Tl3MnO6 in R-3, No. 148 by r2SCAN meta-GGA -> elastic shear modulus 33 GPa, E 92 GPa
(210) cubic Nb3Sn surface by r2SCAN meta-GGA -> vacuum work function 4.10 eV
Ca2(CN2)F2 in P-3m1, No. 164 by HSE06+D3 -> calculated energy gap 5.43 eV
Sb2Se2S in Pnma, (201) surface by r2SCAN+rVV10 -> surface energy 0.30 J/m^2
LuPdGa in Pnma, No. 62 by r2SCAN+rVV10 -> K0 117 GPa
(0001) Bi2In2Te5 surface in P-3m1, No. 164 by r2SCAN+rVV10 -> vacuum work function 5.02 eV
Hg2ZnSe3 in Imm2, temperature: 300 by Boltzmann equation in r2SCAN+rVV10 -> ⟨Γ/ω⟩ (phonon BTE, r2SCAN, 300 K) 7.24 %, fraction of the phonon thermal conductivity carried by interband tunneling at room temperature (r2SCAN BTE) 15.24 %
(01-12) alpha-AlPO4 surface by r2SCAN meta-GGA -> ionization energy 8.26 eV
YSb3Te6 in R3m, No. 160 by optB86b-vdW -> mass per unit volume 6.17 g/cm3, energy relative to the most stable decomposition products 12 meV per atom
MgAuZn in Cmcm, No. 63 by r2SCAN meta-GGA -> mass per unit volume 9.06 g/cm3, energy relative to the most stable decomposition products -12 meV per atom, cohesive energy Ec 2.62 eV/atom, electronic density of states at the Fermi level N(EF) 0.29 per eV per atom
B2 ScIr in Pm-3m, No. 221 by r2SCAN meta-GGA -> enthalpy of formation -1.12 eV/atom; vs experiment: formation enthalpy -180 kJ/mol (give or take 0.031, by direct synthesis calorimetry)
Ba4Mn3O10 in Cmce, No. 64 by r2SCAN+U -> phonon mean free path at 50% cumulative lattice thermal conductivity at room temperature (BTE, r2SCAN+U) 21.8 nm, relative weight of four-phonon processes in the scattering of heat-conducting phonons at room temperature (r2SCAN+U Boltzmann transport) 9.5 %